Simulation summary

We ran DFT (PBEsol) on Fe₂NO₅ (space group I4₁/amd) and found that its N(E) within ~0.4 eV of EF is 0.221 states/eV per atom and its max. atomic spin moment ms is 3.561 μ_B.
We ran revPBE on the zirconium chromium nitride Zr₅CrN₆ (space group Pmmm) (using the Zr₅TiN₆ cell parameters) and found that its N(E) within ~0.4 eV of EF is 0.326 states/eV per atom, its spin polarization near the Fermi level is 8.70 % and its max. atomic spin moment ms is 2.604 μ_B.
We ran r2SCAN meta-GGA on the iridium niobium molybdenum oxide Ir₂NbMoO₈ (space group Pm) (remark: doubtful) and found that its N(E) within ~0.4 eV of EF is 0.311 states/eV per atom and its max. atomic spin moment ms is 1.635 μ_B.
In the lab, unstrained ZrFe6Ge6 (P6/mmm) shows an ordered moment of 1.96 μB (for Fe, 2 K, powder neutron diffraction). We ran DFT (PBEsol) on the zirconium iron germanide ZrFe₆Ge₆ (space group P6/mmm) (+1.2% biaxial strain parallel to (11-20)) and found that its N(E) within ~0.4 eV of EF is 0.998 states/eV per atom, its spin polarization near the Fermi level is -35.78 %, its max. atomic spin moment ms is 1.456 μ_B, its total energy per atom referenced to zero strain is 3.857 meV per atom and its average in-plane stress (tensile positive) is 3.768 GPa.
We ran DFT (PBEsol) on Nb2AsP (space group Cm) (+2% uniaxial strain along [001], other dimensions held) and found that its N(E) within ~0.4 eV of EF is 0.278 states/eV per atom, its total energy per atom referenced to zero strain is 6.011 meV per atom and its σ_uniaxial (tensile > 0) is 6.055 GPa.
We ran DFT (PBE) on the tantalum niobium carbide TaNbC₂ (space group P-6) and found that its N(E) within ~0.4 eV of EF is 0.585 states/eV per atom.
When the manganese iron boride MnFe₇B₄ (space group Cmm2) is calculated with DFT (PBEsol), the N(E) within ~0.4 eV of EF is 0.933 states/eV per atom, the spin polarization near the Fermi level is 2.04 % and the max. atomic spin moment ms is 1.719 μ_B.
When Pd4GeSi3 (space group P21) is calculated with optB88-vdW, the N(E) within ~0.4 eV of EF is 0.310 states/eV per atom.
We ran r2SCAN meta-GGA on the copper gallium selenide CuGa₅Se₈ (space group F-43m) (using the CuAl₅Se₈ cell parameters) and found that its N(E) within ~0.4 eV of EF is 0.206 states/eV per atom.
We ran DFT-LDA on Zr₄S₂SeTe₅ (space group Pm) (using the Mo₄S₂SeTe₅ cell parameters) (remark: doubtful) and found that its N(E) within ~0.4 eV of EF is 0.834 states/eV per atom.
We ran AM05 on the strontium zirconium ruthenium oxide Sr₃ZrRuO₇ (space group I4mm) (remark: doubtful: the run may have ended in a false, metastable or unconverged electronic or spin state) and found that its N(E) within ~0.4 eV of EF is 0.416 states/eV per atom and its max. atomic spin moment ms is 0.000 μ_B.
We ran r2SCAN meta-GGA on WSi₃O₈ (space group Pmm2) and found that its N(E) within ~0.4 eV of EF is 0.197 states/eV per atom.